DFT results

[DFT (PBEsol)] NbMoAl4 (F222), at 10 GPa: density of states within about 0.2 eV of the Fermi level = 0.778 states/eV per atom
[MACE-MPA-0 (machine-learned potential)] NbWMoSi₆ (Imm2): volume = 14 Å³/atom
[optB88-vdW] FeAl₂B₆ (R3̄m): density of states within about 0.2 eV of the Fermi level = 0.156 states/eV per atom, spin polarisation near the Fermi level = 68.92 %, largest spin moment on one atom = 1.776 μB
[PET-OMAD-S (machine-learned potential)] BiSbSeTe₂, ultrathin sheet, isotropic in-plane strain of -1%: energy relative to the unstrained cell = 1.250 meV/atom, mean in-plane stress, positive in tension = -0.663 N/m
[PET-MAD-S 1.6 (machine-learned potential)] TiVSiGe (Pm): formation energy = -0.3 eV/atom
[PBE+U] FeOsO₄ (C2/m): net magnetic moment = 0.6 μB/atom
[DFT (PBE)] spinel MnIn₂O₄, +0.75% (001) biaxial strain: lowest optical phonon at the zone centre (negative if imaginary) = 77.74 cm⁻¹
[DFT (PBEsol)] Ge₂HfSnO₆ (I4/m): mean electron effective mass = 0.40 m_e
[SevenNet-l3i5 (machine-learned potential)] Pb₂TeO₅ (C2/m): volume = 19 Å³/atom; vs experiment: Pb2TeO5 (Cc): volume 14.62 Å³/atom (diffraction)
[DFT-LDA] Mo3SnS6Se2 (P3m1) (remark: doubtful: it includes the strain energy of another functional's geometry): formation energy = -0.7 eV/atom
[DFT-LDA] Sr₂BiTaO₆ (P4/mmm) (remark: doubtful): density of states within about 0.2 eV of the Fermi level = 0.103 states/eV per atom
[r2SCAN meta-GGA] NiGe (nickel germanide) (F4̄3m) (remark: doubtful: it includes the strain energy of another functional's geometry): energy relative to the Pnma structure = 605.5 meV/atom